{"compound": "Ni6Al5Pb", "space_group": "Cmmm, orthorhombic", "method": "PBEsol", "formation energy [eV/atom]": -0.44}
{"compound": "Pd7Al3", "space_group": "C2/m, monoclinic", "method": "PBEsol", "formation energy [eV/atom]": -0.77}
{"compound": "Be2CuInTe4", "space_group": "I-42m, tetragonal", "method": "PBEsol", "C13 [GPa]": 43.02, "C33 [GPa]": 81.62, "C44 [GPa]": 36.66, "ν (Hill average)": 0.285, "polycrystalline longitudinal elastic wave velocity vl [km s⁻¹]": 4.030, "polycrystalline transverse sound velocity [km s⁻¹]": 2.211}
{"compound": "Ag2GeS2Te", "space_group": "Imm2", "system": "+4.5% shear strain between [001] and [100]", "method": "HSE06", "mean NN distance [Å]": 2.384, "shortest Te nearest-neighbour distance [Å]": 2.643, "distance from Te to its farthest first-shell neighbor [Å]": 2.859}
{"compound": "Ca2GeS4", "space_group": "P2_1/m, monoclinic", "system": "+1.2% axial strain in the [001] direction", "method": "PBEsol", "V/N [Å³/atom]": 22.3}
{"compound": "ZrPt2Se6", "space_group": "C2/m, monoclinic", "method": "rev-vdW-DF2", "remark": "doubtful: the gap is so narrow that the bands may be inverted", "harmonic average of the effective mass of holes over crystal directions [m_e]": 0.517}
{"compound": "Ga8P7Sb", "space_group": "I-42m, tetragonal", "method": "PBEsol", "V/N [Å³/atom]": 21.0}
{"compound": "Sn2TiO4", "space_group": "P4_2/mbc, tetragonal", "method": "B3LYP", "V/N [Å³/atom]": 16.1}
{"compound": "UCo2", "space_group": "Fd-3m", "method": "r2SCAN", "net magnetization [μ_B/atom]": 0.27}
{"compound": "RuCoCuAl", "space_group": "P4mm, tetragonal", "system": "+4.5% [001]/[110] shear strain", "method": "rev-vdW-DF2", "average DOS within approximately ±0.2 eV of the Fermi level [states/eV per atom]": 1.219, "mean Fermi velocity ⟨vF⟩ [10⁵ m/s]": 2.532, "spin polarization around the Fermi energy [%]": -35.75, "largest local magnetic moment (spin contribution) [Bohr magnetons]": 0.966}
{"compound": "PdNi3", "space_group": "I4/mmm, tetragonal", "method": "LDA", "average DOS within approximately ±0.2 eV of the Fermi level [states/eV per atom]": 1.734, "spin polarization around the Fermi energy [%]": -77.53, "largest local magnetic moment (spin contribution) [Bohr magnetons]": 0.710}
{"compound": "CdGa4S7", "space_group": "C2/c, monoclinic", "method": "MACE-MPA-0 (machine-learned potential)", "lowest optical-branch frequency at the BZ center (negative for an imaginary mode) [1/cm]": -25.51}
{"compound": "AlB2", "space_group": "P6/mmm", "system": "+2% uniaxial strain along [1-100]", "method": "HSE12", "V/N [Å³/atom]": 8.6}
{"compound": "Ba2Sr2Se3Te", "space_group": "I4/mmm, tetragonal", "system": "4 GPa", "method": "r2SCAN", "V/N [Å³/atom]": 33.0}
{"compound": "Ni2In3", "space_group": "P-3m1, trigonal", "system": "+0.75% axial strain in the [11-20] direction", "method": "r2SCAN", "lattice parameter a [Å]": 4.376, "c-axis lattice parameter [Å]": 5.309, "density [g/cm3]": 8.665, "mean NN distance [Å]": 2.629, "shortest Ni nearest-neighbour distance [Å]": 2.627, "distance from Ni to its farthest first-shell neighbor [Å]": 2.956, "observed": "unstrained Ni2In3 (P-3m1): a = 4.39 Å (experimental value quoted from a crystallographic compilation)"}
{"compound": "C24H20O4", "space_group": "P2_1/c, monoclinic", "system": "2 GPa", "method": "rVV10", "remark": "without LO-TO splitting", "ω_max(Γ) [1/cm]": 3183}